PBE+D3(BJ) run on TiMoTe2Se2 (P-6m2) finished: formation energy = -0.64 eV per atom
PBEsol run on TaNb5N6 (C2/m) finished: formation energy = -1.22 eV per atom
PW91 run on Mo6CuPt (Pm-3) (remark: doubtful: it includes the strain energy of another functional's geometry) finished: formation energy = 0.02 eV per atom
r2SCAN run on NaMgBi (P4/nmm) finished: formation energy = -0.53 eV per atom
PBE+U run on Na2Mn2Sb2O7 (P-3m1) finished: formation energy = -1.76 eV per atom
PBE+U run on GdRh2As2 (P4/nmm) finished: formation energy = -0.86 eV per atom
revPBE run on AgNbS3 (R3c) (remark: doubtful: it includes the strain energy of another functional's geometry) finished: formation energy = -0.48 eV per atom
r2SCAN+D4 run on Na2BaSi4 (Ima2) finished: formation energy = -0.22 eV per atom
LDA run on CsMgF3 (Pm-3m) finished: formation energy = -3.73 eV per atom
PET-MAD-S 1.6 (machine-learned potential) run on In2Ga3AlSb6 (Cm) finished: formation energy = -0.21 eV per atom
LDA run on Zn5S2Se2Te (R3m) finished: formation energy = -0.59 eV per atom
PBEsol run on MgSb2O6 (P42/mnm) finished: formation energy = -1.88 eV per atom; vs experiment: formation enthalpy -1733 kJ/mol, or -1.996 eV per atom (at 298 K, from the Gibbs energy and entropy)
LAK run on NbNiSi (F-43m) finished: formation energy = -0.32 eV per atom
PET-OMat-S (machine-learned potential) run on Nb4CrN5 (C2/m) finished: formation energy = -0.82 eV per atom
PBE+D3 run on ordered Ge0.5Si0.5C (R3m) finished: formation energy = 0.31 eV per atom
LDA run on Sn2Zn3SSe4 (Cm) finished: formation energy = -0.45 eV per atom
BLYP run on titanium nitride (TiN) finished: formation energy = -1.68 eV per atom; vs experiment: formation enthalpy -338.1 kJ/mol (298 K)
PBEsol run on Cs2Al2Br3Cl3 (Fmm2) finished: formation energy = -1.47 eV per atom
PET-MAD-S 1.6 (machine-learned potential) run on TiMo3N4 (P-6m2) finished: formation energy = -0.85 eV per atom
PBEsol run on AlTa (P3m1) finished: formation energy = -0.01 eV per atom; vs experiment: AlTa (phase not stated): formation enthalpy -19.2 kcal/mol (298 K)
PBE+D3(BJ) run on TiSSe (P-3m1) finished: formation energy = -1.14 eV per atom
PET-MAD-S 1.6 (machine-learned potential) run on Sc2Hf3C4P (R3m) finished: formation energy = -1.03 eV per atom
rSCAN run on TaSi5C3Ge3 (P3m1) (remark: doubtful: it includes the strain energy of another functional's geometry) finished: formation energy = 0.22 eV per atom
PBE run on ErHo7FeCd3 (P6_3mc) finished: formation energy = -0.18 eV per atom
PBEsol run on VFe7B4 (Cmm2) finished: formation energy = -0.41 eV per atom
PBE+D3(BJ) run on Al3Ga3N4Sb2 (Amm2) finished: formation energy = -0.22 eV per atom
PBE run on SrCo2CO (Fmmm) finished: formation energy = -0.46 eV per atom
PBEsol+D3 run on TeSe5 (C2) (remark: doubtful: it includes the strain energy of another functional's geometry) finished: formation energy = 0.01 eV per atom
MACE-MPA-0 (machine-learned potential) run on MgCdSSe (P3m1) finished: formation energy = -0.98 eV per atom
r2SCAN run on lead selenide (PbSe) (P6_3/mmc) finished: formation energy = -0.56 eV per atom; vs experiment: PbSe (cubic, Fm-3m): formation enthalpy -103 kJ/mol, or -0.534 eV/atom
PBEsol run on Sb3GaPAs3 (Pmm2) finished: formation energy = 0.01 eV per atom
PBEsol run on MnFeCoAl (F-43m) finished: formation energy = -0.26 eV per atom